First-principles data

We ran rev-vdW-DF2 on CdI2-type HfSe2 and found that its calculated band gap is 0.33 eV. In experiments on it, the band gap is 1.22 eV (CdI2-type layered hexagonal, single crystal, 300 K, optical absorption).

We ran r2SCAN+U+rVV10 on MnHfCl6 (P-31c) and found that its formation energy is -1.93 eV per atom.